First-principles data

Formula, Symmetry, Case, measured, Functional, Remark, Result
Mn9O8Cl2, "R-3m, No. 166", -, -, DFT-r2SCAN, the magnetic order is undecided, maximum on-site magnetic moment 4.19 μB; magnetization 0.25 T; min(E_non-FM) − EFM -106 meV per magnetic atom
RbNbO3, "R3m, No. 160", -, -, r2SCAN+rVV10, -, bulk modulus K 109 GPa
LaMgAg, "P-62m, No. 189", -, -, DFT-r2SCAN, -, volume 26.3 Å³ per atom
KNa2CrO4, "I-42m, No. 121", -, -, r2SCAN+U, -, volume 14.8 Å³ per atom
TlVWO6, "Ima2, No. 46", temperature: 1200, -, PET-MAD corrected by r2SCAN, -, mean linear thermal expansion coefficient from 300 to 1200 K by molecular dynamics with a DFT-corrected potential 8.2 ppm/K; abs(mean αL) over 300–1200 K 8.2 ppm/K
BiF5, "I4/m, No. 87", -, -, DFT-HSE06, -, computed band gap 4.17 eV
K2PdBrF3, "Pma2, No. 28", -, -, G0W0@HSE06, -, "minimum direct energy gap Eg from HSE06-based G₀W₀ 5.33 eV; smallest vertical gap relative to the band gap Eg, both from HSE06-based G₀W₀ 0.00 eV"
ScMgIn, "P3m1, No. 156", -, -, DFT-r2SCAN, -, volumetric mass density 4.60 g/cc; E_compound − E_competing phases 42 meV atom⁻¹; crystal binding energy relative to isolated atoms 3.06 eV atom⁻¹; total density of states (TDOS) at EF 0.51 per eV per atom
Rb2Os2O9, R-3m, -, -, DFT-r2SCAN, -, computed band gap 1.78 eV
MgCo2O3, "P-3m1, No. 164", -, -, r2SCAN+U, -, volumetric mass density 5.49 g/cc; E_compound − E_competing phases 5 meV atom⁻¹
Li4CoO3(O2), "C2/m, No. 12", -, -, r2SCAN+U, -, net magnetic moment μ 0.00 μ_B/atom
K3Mg2Ti2F13, I4/mmm, -, -, r2SCAN+U, -, volumetric mass density 3.33 g/cc; E_compound − E_competing phases 35 meV atom⁻¹
Li2Hf4O9, "C2/m, No. 12", -, -, DFT-HSE06, -, volume 10.7 Å³ per atom
Ba3Al4Si2, P-62m, -, -, DFT-r2SCAN, -, formation energy -0.41 eV atom⁻¹
zircon LuVO4, -, -, "optical gap = 3.76 eV (at an unstated temperature, by optical absorption, on a single crystal)", DFT-r2SCAN, -, computed smallest direct gap 3.32 eV
CaPt, "P63/mmc, No. 194", -, -, DFT-r2SCAN, -, formation energy -0.97 eV atom⁻¹